We ran r2SCAN on Pd2B (Pnnm) (under 4 GPa pressure) and found that its cell volume per atom is 12 A^3/atom. Measurements on Pd2B (Pnnm) at ambient pressure find a volume of 12.47 Å³/atom (diffraction).

We ran LDA on hR3-calcium disilicide and found that its cell volume per atom is 21 A^3/atom. Experimentally, CaSi2 (P-3m1) has a volume of 22.25 Å³/atom (diffraction).

When Mg2Sc6N (Fm-3m) is calculated with r2SCAN (remark: without LO-TO splitting), the maximum zone-center phonon frequency (no LO-TO splitting) is 401 cm-1.

We ran PBEsol on Cs2MnF6 (P-3m1) (-2% biaxial strain in the (0001) plane) and found that its maximum atom-resolved spin moment is 2.692 Bohr magnetons, its E_MCA (positive: easy axis, negative: easy plane) is 0.007 meV/atom, its uniaxial magnetocrystalline anisotropy constant K_u (positive for easy axis) is 0.067 MJ/m³, its M_orb for the most magnetic atomic species is -0.024 Bohr magnetons, its elastic strain energy is 3.072 meV/atom and its mean in-plane stress (negative in compression) is -1.163 GPa.

When Ta3Mn2Ag (P4/mmm) is calculated with PBEsol, the calculated VBM–CBM gap is 0.0 eV.

When Nb2Co3Si (P63/mmc) is calculated with optB88-vdW, the density of states within about 0.4 eV of the Fermi energy is 1.148 states/eV per atom.

We ran PET-MAD-S 1.6 (machine-learned potential) on AlB2-type molybdenum diboride (+3% isotropic strain within the (11-20) plane) and found that its cell volume per atom is 9 A^3/atom. As measured, unstrained MoB2 (P6/mmm) has a volume of 8.27 Å³/atom (diffraction).

When K2Au2TiTe4 (C222) is calculated with r2SCAN, the absorption edge at α = 10 μm⁻¹ is 1.381 eV, the reflectivity R(λ = 589 nm) is 37.56 %, the refractive index at a wavelength of 589 nm is 2.834, the extinction coefficient k at 589 nm is 1.859, the refractive index at a wavelength of 193 nm is 1.823 and the extinction coefficient k at 193 nm is 1.720.

We ran PET-OMAD-S (machine-learned potential) on MgLaPt (C2/m) (at 2 GPa) (remark: doubtful: it relaxed to a cell whose proportions differ from the given one's by over 8%) and found that its cell volume per atom is 23 A^3/atom.

When Ag6In2BiSb (P-6m2) is calculated with PBEsol, the cell volume per atom is 22 A^3/atom.

We ran PET-OMAD-S (machine-learned potential) on SrNiSO6 (P312) (+1% isotropic strain within the (0001) plane) and found that its cell volume per atom is 11 A^3/atom.

When BaCa2GaO4F (I4/mcm) is calculated with GLLB-SC, the calculated direct band gap is 7.438 eV.

We ran HSE06 on LaAgO (P4/nmm) (remark: doubtful: it includes the strain energy of another functional's geometry) and found that its formation enthalpy is -2.1 eV per atom.

When Ni3Ge4 (C2/m) is calculated with PBEsol, the cell volume per atom is 14 A^3/atom.

When ordered Mg1.5Zn0.5InPN4 (P1) is calculated with r2SCAN, the formation enthalpy is -0.8 eV per atom.

We ran RPA@r2SCAN on BaSn (P63/mmc) and found that its formation enthalpy is -0.5 eV per atom.

When LiTiRhSn (F-43m) is calculated with LDA, the bulk elastic modulus is 152 GPa.

We ran PBEsol on PdSiS (Pca21) and found that its average electron effective mass is 0.19 m_0.

When CoSnF6 (R-3) is calculated with vdW-DF-cx (remark: doubtful: it includes the strain energy of another functional's geometry), the formation enthalpy is -2.1 eV per atom.

When CrWPt6 (P-6m2) is calculated with r2SCAN-L, the formation enthalpy is -0.2 eV per atom.

We ran r2SCAN+rVV10 on WPt2Se3Te3 (Cm) (at 4 GPa) and found that its density of states within about 0.2 eV of the Fermi energy is 0.588 states/eV per atom.

We ran r2SCAN on CeNiMg3Al (Cmcm) (remark: doubtful) and found that its cell volume per atom is 21 A^3/atom.

We ran optPBE-vdW on Be4RuGe (F-43m) and found that its formation enthalpy is -0.2 eV per atom.

When C2H7N3S2 (P-1) is calculated with HSE06+D3(BJ), the calculated direct band gap is 2.555 eV.

When ZrTa2Fe3 (P4/mmm) (ferromagnetic) is calculated with LDA (VWN), the magnetization M is 0.3 μB per atom.

We ran PBEsol on Ag2HfSSe2 (C2/m) and found that its average electron effective mass is 0.38 m_0.

When Ni2AuCuIn8 (P422) (under +1.5% shear between [001] and [110]) is calculated with r2SCAN, the mean nearest-neighbor separation is 2.696 Å, the distance from copper to the closest atom in its first coordination shell is 2.655 Å and the maximum distance from Cu to its first-shell neighbors is 2.949 Å.

When wurtzite CdTe (P63mc) (+4.5% shear strain between [0001] and [11-20]) is calculated with PBEsol, the elastic strain energy is 2.512 meV/atom and the shear stress τ is 0.531 GPa.

When Ti2IrAl5 (C2/m) is calculated with r2SCAN, the formation enthalpy is -0.5 eV per atom.

When Y3InS6 (Cmc21) is calculated with HSE06, the calculated VBM–CBM gap is 3.1 eV.

When C14H22CuN4 (P-1) is calculated with r2SCAN+D3(BJ)-ATM, the cell volume per atom is 8 A^3/atom. In experiments on C14H22CuN4 (P-1), the volume is 8.91 Å³/atom (173 K, diffraction).

When K2PtC6N6 (P-31m) is calculated with AM05, the hole effective mass (harmonic mean over directions) is 4.572 m_0.